Computed values

Task: estimate the Tersoff (force field) result for beta-SiC (+0.5% biaxial strain in the (001) plane).
Answer: volume per atom 10 Å³/atom
In the lab, unstrained SiC (F-43m) shows a volume of 10.35 Å³/atom (diffraction).

Task: estimate the r2SCAN meta-GGA result for an isolated sheet of PbSnO₂ (remark: doubtful).
Answer: ionization potential 6.1 eV

Q: What does DFT (PBEsol) give for cubic Li₂PtCd [#216] (on the lattice of Li2PtGa)?
A: The N(E) within ~0.2 eV of EF is 0.280 states/eV per atom and the mean magnitude of the group velocity on the Fermi surface is 8.665 10⁵ m/s.

Q: What does HSE06@PBE give for Bi3SbSeTe5 [Cm] (-1% biaxial strain in the (100) plane)?
A: The calculated direct band gap is 0.452 eV.

Q: What does PBE+D3(BJ) give for trigonal ZrSe₂ [#164] (+1% uniaxial strain along [1-100])?
A: The strain energy is 0.680 meV/atom and the uniaxial stress σ (positive in tension) is 1.060 GPa.

Q: What does DFT (PBEsol) give for rhombohedral ordered LiTa₀.₅Nb₀.₅O₃ [#148] (-2.4% biaxial strain in the (0001) plane)?
A: The cell parameter a is 5.042 Å, the c-axis length is 13.97 Å, the theoretical density is 6.214 g/cm^3, the nearest-neighbor distance averaged over all atoms is 1.944 Å, the minimum first-shell distance around Nb is 1.970 Å and the longest Nb–neighbour distance in the first coordination sphere is 1.970 Å.

Task: estimate the DFT (PBEsol) result for tetragonal Fe₃Ni₂ [#123] (+1% biaxial strain in the (001) plane) (remark: doubtful).
Answer: strain energy 1.937 meV/atom

Task: estimate the PET-OMat-S (machine-learned potential) result for monoclinic ordered Sn₀.₁₂₅Si₀.₈₇₅ [#6].
Answer: volume per atom 22 Å³/atom

Task: estimate the Stillinger-Weber (force field) result for HgZn5Se6 [Pm] (+2% biaxial strain in the (001) plane).
Answer: volume per atom 24 Å³/atom

Task: estimate the DFT (PBEsol) result for cubic Sr₂TiSnO₆ [#225] (+2% biaxial strain in the (001) plane).
Answer: CBM effective mass 2.38 m0

Task: estimate the DFT (PBE) result for monoclinic TaW₃Mo₃ [#8] (+1% biaxial strain in the (001) plane).
Answer: longest Mo–neighbour distance in the first coordination sphere 3.265 Å and strain perpendicular to the (001) plane -0.823 %

Task: estimate the PBE+D3(BJ)+U result for a sheet of CuSnO2 (+2% uniaxial strain along a shortest lattice vector, other dimensions held).
Answer: strain energy 2.639 meV/atom and in-plane uniaxial stress (+ tensile, − compressive) 1.257 N/m

Task: estimate the PBE+D3(BJ) result for orthorhombic Ca₂Cu [#62] (+1.2% uniaxial strain along [100]).
Answer: volume per atom 30 Å³/atom

Q: What does HSE06@PBE give for hexagonal SiO₂ [#180] (+1.5% uniaxial strain along [1-100])?
A: The calculated VBM–CBM gap is 7.4 eV.
When unstrained SiO2 (phase not stated) is measured, the band gap is 9.0 eV (300 K).

Task: estimate the DFT (PBEsol) result for a sheet of Bi2Te2Se (+2.4% biaxial strain in its plane).
Answer: ionization potential 5.6 eV

Task: estimate the r2SCAN meta-GGA result for cubic ordered BaZr₀.₅Ti₀.₅O₃ [#225] (+1% biaxial strain in the (001) plane).
Answer: volume per atom 14 Å³/atom